Simulation summary

r2SCAN meta-GGA predicts that AlWMoTi3 in No. 139 has a DOS within ~0.4 eV of E_F of 0.959 states/eV per atom.

DFT (PBEsol) predicts that RuNiNb4 in No. 10 (remark: doubtful: it relaxed to a cell whose proportions differ from the given one's by over 8%) has a DOS within ~0.4 eV of E_F of 1.084 states/eV per atom, a maximum zone-centre vibrational frequency of the computational cell of 237.1 cm^-1 and an enthalpy of mixing ΔH_mix from the I4/mmm end members Nb2Ru and Nb2Ni of 109.0 meV per atom.

DFT (PBEsol) gives AlZn2La3 in No. 123 a DOS within ~0.4 eV of E_F of 0.874 states/eV per atom and a maximum zone-centre vibrational frequency of the computational cell of 223.9 cm^-1.

EV93 gives AlB2-type MnB2 in No. 191 (+1.5% uniaxial strain along [1-100]) a DOS within ~0.4 eV of E_F of 0.212 states/eV per atom and a maximum atom-resolved spin moment of 2.671 Bohr magnetons. Experimentally, unstrained MnB2 (P6/mmm) has an ordered moment of 2.6 μB (for Mn, by neutron diffraction).

r2SCAN meta-GGA predicts that Ag5Si in No. 38 has a DOS within ~0.4 eV of E_F of 0.316 states/eV per atom.

BEEF-vdW predicts that PbSiTe3 in No. 162 has a DOS within ~0.4 eV of E_F of 0.610 states/eV per atom.

r2SCAN meta-GGA predicts that Ru in Cmcm has a DOS within ~0.4 eV of E_F of 0.788 states/eV per atom.

DFT (PBEsol) gives GaY2Si in No. 6 (remark: doubtful: it relaxed to a cell whose proportions differ from the given one's by over 8%) a DOS within ~0.4 eV of E_F of 0.645 states/eV per atom, a maximum zone-centre vibrational frequency of the computational cell of 305.6 cm^-1 and an enthalpy of mixing ΔH_mix from the Cmcm end members YGa and YSi of -19.59 meV per atom.

DFT (PBEsol) predicts that Mo2Nb3HfN6 in No. 156 has a DOS within ~0.4 eV of E_F of 0.400 states/eV per atom, a Hill-averaged shear modulus G_H of 149.4 GPa, an aggregate Young's modulus Y (VRH) of 390.3 GPa, a C11 of 586.6 GPa, a C12 of 216.8 GPa and a C13 of 201.2 GPa.

r2SCAN meta-GGA predicts that Ir3NiLa4 in No. 6 has a DOS within ~0.4 eV of E_F of 0.846 states/eV per atom, a maximum zone-centre vibrational frequency of the computational cell of 266.4 cm^-1 and an enthalpy of mixing ΔH_mix from the R-3m end members LaIr and LaNi of -27.91 meV per atom.

WC predicts that Fe3N2 in No. 139 (remark: not the ground state) has a DOS within ~0.4 eV of E_F of 1.176 states/eV per atom and a maximum atom-resolved spin moment of 2.383 Bohr magnetons.

HSE06 hybrid DFT predicts that FeCoNi2 in P4/mmm has a DOS within ~0.4 eV of E_F of 0.346 states/eV per atom, a spin polarization ratio near the Fermi energy of -34.83 % and a maximum atom-resolved spin moment of 3.351 Bohr magnetons.